DFT results

We ran Stillinger-Weber (force field) on ZnHgSe2 (Cm) and found that its atomic volume is 25.3 Å^3/atom.
Experimentally, BNbO4 (I41/amd) has a volume of 8.81 Å³/atom (diffraction). When BNbO<sub>4</sub> (#216) is calculated with MACE-MPA-0 (machine-learned potential), the atomic volume is 18.6 Å^3/atom.